First-principles data

1. Ba6AlGaO10 (I-42m): vdW-DF3-opt2 volume 17 Å³/atom
2. Mo2STe3 (P-3m1, trigonal), -3% biaxial strain in the (0001) plane: r2SCAN+rVV10 volume 23 Å³/atom
3. VFeSb (F-43m): PBEsol volume 16 Å³/atom
4. rubidium rhodium hydride Rb3RhH6 (Fm-3m, cubic), -2.4% uniaxial strain along [110]: r2SCAN volume 16 Å³/atom
5. potassium thallium iodide KTlI2 (R3m, rhombohedral): HSE06 volume 46 Å³/atom
6. CO2 (C2), -3% biaxial strain in the (001) plane: SevenNet-l3i5 (machine-learned potential) volume 9 Å³/atom [measured: unstrained CO2 (Pa-3): volume 14.82 Å³/atom (150 K, diffraction)]
7. Mg2SO (Cmmm, orthorhombic): SCAN+rVV10 volume 17 Å³/atom
8. chalcopyrite lithium indium disulfide (I-42d, tetragonal): r2SCAN volume 23 Å³/atom [measured: LiInS2 (Pna21): volume 22.43 Å³/atom (diffraction)]
9. copper zinc silicide CuZn2Si (Pmm2, orthorhombic): r2SCAN volume 14 Å³/atom
10. cesium cadmium thallium chloride CsCdTlCl6 (P312, trigonal): PBEsol volume 34 Å³/atom
11. CsRb4F5 (C2/m): PET-MAD-S 1.6+D3(BJ) (machine-learned potential) volume 23 Å³/atom
12. C49 hafnium disilicide (Cmcm, orthorhombic), at 8 GPa: AM05 volume 15 Å³/atom [measured: HfSi2 (Cmcm) at ambient pressure: volume 16.23 Å³/atom (diffraction)]
13. MgNi5 (Cmmm): PBEsol volume 11 Å³/atom
14. Hg3Zn3Se4Te2 (Cm, monoclinic), at 2 GPa: Stillinger-Weber (force field) volume 26 Å³/atom
15. disilver telluride (P63/mmc, hexagonal): PBEsol volume 24 Å³/atom [measured: Ag2Te (P21/c): volume 22.58 Å³/atom (295 K, diffraction)]
16. Ta-Nb-W-Mo compound TaNbW2Mo8 (P-1, triclinic): HSE06 volume 16 Å³/atom
17. Ca-Pd compound Ca5Pd (P-62m, hexagonal): optB88-vdW volume 32 Å³/atom
18. A15 Nb3Pt (Pm-3n): MS1 volume 17 Å³/atom [measured: volume 16.96 Å³/atom (diffraction)]
19. Hf8Co2MgAg (I4/mmm): optPBE-vdW volume 20 Å³/atom
20. WPt2 (Immm), at 8 GPa: rev-vdW-DF2 volume 15 Å³/atom
21. alpha-ZrCr2: OFR2 volume 15 Å³/atom [measured: volume 15.65 Å³/atom (diffraction)]
22. GeSi3 (P-4m2): PET-OMat-S (machine-learned potential) volume 21 Å³/atom
23. CdHgZn2Te2Se2 (Cm, monoclinic): HSE06 volume 29 Å³/atom
24. Bi2SSe2 (R-3m): HSE06+D3 volume 28 Å³/atom